Calculations on orthorhombic SrY2O4 (strontium yttrium oxide) (Cmcm, No. 63) with DFT-PBEsol yield an incompressibility of 128 GPa.
With DFT-PBEsol, we obtain for N_i^{0} in D019 WIr3 (P63/mmc, No. 194) (24-atom host supercell) a N(E) within ~0.4 eV of EF of 0.596 states/eV per atom.
Calculations on P_Te (next to 4 Te) in monoclinic Bi1 Sb1 Te3 (C2/m, No. 12) (16.7% P doping) with DFT-r2SCAN (remark: doubtful: it relaxed to a cell whose proportions differ from the given one's by over 8%) yield a N(E) within ~0.4 eV of EF of 0.300 states/eV per atom.
With BEEF-vdW, we obtain for orthorhombic Co10 Cu4 Ta1 V1 (Cmmm, No. 65) (remark: doubtful) a N(E) within ~0.4 eV of EF of 1.210 states/eV per atom, a spin polarisation in the vicinity of the Fermi level of -55.35 % and a highest spin magnetic moment among all atomic sites of 1.323 Bohr magnetons.
Calculations on tetragonal Ni1 Sn3 Sr1 (I4mm, No. 107) with DFT-r2SCAN yield a cell volume per atom of 24.6 Å3/atom. In the lab, Ni1 Sn3 Sr1 (I4mm) shows a volume of 24.44 Å³/atom (diffraction).
Calculations on Ta_V (9-fold site) in tetragonal Al1 V3 (P4/mmm, No. 123) (16.7% Ta doping) with DFT-PBEsol yield a N(E) within ~0.4 eV of EF of 0.833 states/eV per atom.
With DFT-HSE06, we obtain for Ge_Ga in MAX-phase Ti2GaN (1 of 8 replaced) a N(E) within ~0.4 eV of EF of 0.315 states/eV per atom.
With DFT-r2SCAN, we obtain for orthorhombic Au1 Co1 Na2 O4 (010) (Amm2, No. 38) (9.0-Å-thick slab) (remark: not the ground state) an average nearest-neighbour interatomic distance of 1.968 Å, a vertical distance between the film's topmost and bottommost nuclei of 7.082 Å and a min. internuclear distance of 1.822 Å.